Simulation summary

formula	symmetry	system	method	result	measured
Cs2LiCrF6	P-3m1	-	MS-B86bl	ΔH_f -2.78 eV atom⁻¹	-
Zn2PtMn	I4/mmm	at 3 GPa	hybrid DFT (HSE06)	density of electronic states g(E) within roughly 0.2 eV on either side of the Fermi level 0.265 states/eV per atom; spin polarisation of the electronic states near the Fermi level 5.74 %; maximum local spin moment 4.371 μB	-
C4H8N10O8	P-1	-	r²SCAN+D3(BJ)	average volume per atom 9.5 Å³/atom	volume 9.79 Å³/atom (296 K, diffraction)
Rb2K2AgAuSb2	Pm	-	DFT (r2SCAN)	calculated min. direct gap 1.445 eV	-